Calculated properties

| Crystal | Space group | System | lab value | Functional | Remark | Result |
|---|---|---|---|---|---|---|
| WTeO6 | P4mm, tetragonal | - | - | PET-OMAD-S (machine-learned potential) | without LO-TO splitting | highest optical phonon frequency at Γ 945 1/cm |
| Ge3Si3N8 | P-6, hexagonal | +1.5% axial strain in the [1-100] direction | - | PBEsol | - | E_strain 1.870 meV atom⁻¹; uniaxial tensile stress (negative in compression) 3.805 GPa |
| rock salt LiBr | - | shear strain of +3.6% between the [001] and [110] directions | unstrained LiBr (Fm-3m): static permittivity = 13.25 (tabulated) | r²SCAN | - | static k value 14.4 |
| zinc blende SiGe | F-43m, cubic | - | - | PBE | - | volumetric mass density 3.810 g/cm^3; average nearest-neighbor distance 2.425 Å; lattice parameter a 5.599 Å; minimum distance from Si to any other atom 2.425 Å |
| Pb4SSeTe2 | P2/m | - | - | PBE | - | polycrystalline shear modulus in the Voigt-Reuss-Hill approximation 25.56 GPa; modulus of elasticity (Hill average) 64.12 GPa |
| MgCdGeSiO6 | R3, rhombohedral | -3% isotropic strain within the (0001) plane | - | mBJ | doubtful | reciprocal of the direction-averaged inverse hole effective mass 1.978 m_e |
| intermetallic Ni6InSn | P4/mmm, tetragonal | - | - | revPBE | doubtful | electronic DOS in a window of about ±0.2 eV centered on the Fermi energy 0.949 states/eV per atom |
| intermetallic Fe3Co2Pt | P4/mmm, tetragonal | - | - | revTPSS | - | mean atomic volume 11.9 A^3/atom |
| HfZrGeSiS8 | I-4, tetragonal | - | - | PBE | - | theoretical E_g 0.24 eV |
| SnGe3SSe3 | Pm, monoclinic | 4 GPa | - | LDA | doubtful: the gap is so narrow that the bands may be inverted | effective mass of electrons 0.16 m_e |
| SiC | P3m1, trigonal | -3% isotropic strain within the (10-10) plane | unstrained SiC (alpha, wurtzite, P63mc): electron mass = 0.6 m_e (300 K) | PBE+D3(BJ) | - | effective mass of electrons 0.35 m_e |
| GeSiO4 | P1, triclinic | C2 configuration, 25% heteroatomic pairs | - | PBE | - | volumetric mass density 2.800 g/cm^3 |
| GeSe2 | I-42d, tetragonal | - | - | PET-OMat-S (machine-learned potential) | - | bulk modulus K 14 GPa |
| intermetallic TaFe2 | P63/mmc, hexagonal | - | - | RPBE | - | electronic DOS in a window of about ±0.4 eV centered on the Fermi energy 1.273 states/eV per atom; spin polarisation in the vicinity of the Fermi level -10.95 %; maximum spin magnetic moment on a single atom 1.421 μB |
| Cs2AgScCl6 (cesium silver scandium chloride) | P4/mmm, tetragonal | - | - | SevenNet-0 (machine-learned potential) | - | elastic constant C44 7.24 GPa |
| MgPbGe2N4 | Cm | at 8 GPa | - | CHGNet 0.3.0+D3(BJ) (machine-learned potential) | - | mean atomic volume 12.5 A^3/atom |
| RuWCN | Pmm2, orthorhombic | with the lattice vectors of TaWCN | - | PBE | - | electronic DOS in a window of about ±0.2 eV centered on the Fermi energy 0.896 states/eV per atom; mean carrier speed at the Fermi energy 2.723 10⁵ m/s |
| ZnFeO2 | Pmmm | - | - | rSCAN | - | magnetization M 0.00 μB/atom |
| In2Ga2SSe3 | P3m1, trigonal | -2.4% isotropic strain within the (0001) plane | - | PBE+D3(BJ) | - | effective mass of electrons 0.13 m_e |
| L10 PtFe | - | 1.5 GPa | PtFe (P4/mmm) at ambient pressure: net moment = 1.7 μB/atom | LDA (VWN) | - | magnetization M 0.00 μB/atom |
| intermetallic Ta2MoCo9 | R3m, rhombohedral | +0.8% isotropic strain within the (0001) plane | - | EAM (force field) | - | mean atomic volume 12.3 A^3/atom |
| WN | P63mc | - | - | PBE | - | elastic constant C13 240.9 GPa; elastic constant C33 650.3 GPa; elastic constant C44 59.36 GPa; Poisson's ratio (Voigt–Reuss–Hill average) 0.391; polycrystalline longitudinal sound velocity 5.357 km s⁻¹; polycrystalline transverse sound velocity 2.271 km s⁻¹ |
| α-cristobalite SiO2 | P41212, tetragonal | - | - | rigid-ion Morse (force field) | - | energy relative to the C2221 phase -5.05 meV atom⁻¹ |
| Ga3N2P | P3m1 | - | - | PET-OMat-S (machine-learned potential) | - | mean atomic volume 14.5 A^3/atom |